Experimentally, MgZnO2 (alloy, P63mc) has a band gap of 4.5 eV (film). We ran PBE0@PBE on MgZnO2 [P3m1] and found that its calculated direct gap Eg,dir is 4.885 eV.